First-principles data

Measurements on Fe5Si3 (hexagonal, P63/mcm) find a density of 6.55 g/cm³. With GGA-PBEsol, we obtain for Fe5Si3 (Im-3m, No. 229) a lattice parameter along the a axis of 5.486 angstrom, a density of 7.312 g/cm^3, a mean nearest-neighbor separation of 2.375 angstrom and a mean Si–neighbor distance (8 nearest neighbors) of 2.375 angstrom. With GGA-PBEsol, we obtain for the (100) surface plane of CoPtW2 (I4/mmm, No. 139) (thickness t = 7.5 Å) a surface energy σ of 3.3 J/m2. With rVV10, we obtain for an atomically thin sheet of Bi2Cu2O2SSe (P4mm, No. 99) (1L) a cleavage energy E_cl of 1.7 J/m2. With GGA-PBEsol, we obtain for a neutral As vacancy (site 2 of 5) in In6GaAs5Sb2 (Cm) (42-atom cell) an average outward breathing displacement of the defect's nearest neighbours of -0.395 angstrom and a maximum host-atom displacement of 0.712 angstrom. With HSE06+D3(BJ), we obtain for Te substituting for S in AgAuS (P21/m) (1 in 12) (remark: doubtful: it includes the strain energy of another functional's geometry) an energy of substitution of 0.5 eV. Calculations on the (100) surface of Ti2Pt3Zn (C2/m) (4.1 Å film) with HSE yield a DOS within ~0.2 eV of E_F of 0.292 states/eV per atom, a spin polarization near the Fermi level of 15.30 % and a largest on-site spin moment of 0.397 Bohr magnetons. Calculations on Ni_Au in Au2InPd (P4/mmm, No. 123) (sublattice concentration 1/16) with GGA-PBEsol yield a DOS within ~0.4 eV of E_F of 0.414 states/eV per atom. Calculations on neutral Cu_i in Ba2O6TiZr (Fm-3m, No. 225) (30 atoms per supercell, pure elements as reference) with GGA-PBEsol (remark: doubtful: it includes the strain energy of another functional's geometry) yield a formation energy E_f of 4.7 eV. With HISS, we obtain for AgCuSb (P4/nmm, No. 129) a theoretical E_gap of 0.0 eV. Calculations on C5Nb2Si3 (P3m1, No. 156) with r2SCAN+D3(BJ)-ATM+SOC yield a DOS within ~0.4 eV of E_F of 0.325 states/eV per atom. With HSE, we obtain for neutral Kr_i in As4CuZr2 (P-4m2, No. 115) (supercell size: 28 atoms) a DOS within ~0.4 eV of E_F of 0.222 states/eV per atom. Calculations on SSe3W6 (Amm2, No. 38) with HISS yield a DOS within ~0.4 eV of E_F of 0.654 states/eV per atom. With GGA-PBEsol, we obtain for an atomically thin sheet of GeO6Pd2 a CBM depth below vacuum of 6.2 eV. With vdW-DF3-opt2, we obtain for a (100) film of MgZrSb (about 11 Å thick (on the ordered crystal's own axes), with Cd for the outermost Mg) an E_vac − E_F of 4.3 eV. Calculations on the (11-20) surface plane of AlGa4N2P3 (R3m, No. 160) (thickness t = 7.2 Å) with r2SCAN+SOC yield a CBM depth below vacuum of 4.2 eV. Calculations on a neutral Co vacancy in RuRh2Co (P4/mmm) (32-atom cell) with r²SCAN yield an average outward breathing displacement of the defect's nearest neighbours of -0.002 angstrom and a maximum host-atom displacement of 0.039 angstrom. With GGA-PBEsol, we obtain for neutral Zn_i in Au10SrZn2 (P-1, No. 2) (supercell size: 26 atoms) a DOS within ~0.4 eV of E_F of 0.295 states/eV per atom. Experiment gives BiNbO4 (P-1) a volume of 13.55 Å³/atom (diffraction). With HSE, we obtain for BiNbO4 (C2/c, No. 15) a mean atomic volume of 13 A^3/atom. Calculations on Co2Ir3W (C2/m, No. 12) with HSE yield a DOS within ~0.2 eV of E_F of 0.455 states/eV per atom, a spin polarization near the Fermi level of -1.23 % and a largest on-site spin moment of 2.119 Bohr magnetons. With GGA-PBEsol, we obtain for Bi_Hf in CuHfS3Tl (Cmcm, No. 63) (sublattice concentration 1/6) an energy of substitution of 4.7 eV. With GW (G0W0 from r2SCAN), we obtain for Sn substituting for Pb in Na2PbI4 (Cmmm) (25% Sn) a theoretical maximum bandgap in the neighbourhood of the Fermi energy of 3.676 eV and a theoretical HOMO-LUMO gap of 3.676 eV. With r2SCAN+D3(BJ)-ATM, we obtain for neutral Va_S in Cu3S3TaTe (R3m, No. 160) (32 atoms per supercell, pure elements as reference) (remark: doubtful: it includes the strain energy of another functional's geometry) a formation energy E_f of 4.5 eV. Calculations on Rh substituting for Pt in Ba4PtO6 (R-3c) (1 in 4) with HSE yield a theoretical maximum bandgap in the neighbourhood of the Fermi energy of 1.816 eV, a theoretical HOMO-LUMO gap of 1.484 eV, a net spin magnetisation per cell of 1 Bohr magnetons and a largest on-site spin moment of 0.709 Bohr magnetons. Calculations on Te substituting for P in Ba5SbP2 (Fmmm) (1 in 8) with r2SCAN+SOC yield a DOS within ~0.4 eV of E_F of 0.577 states/eV per atom.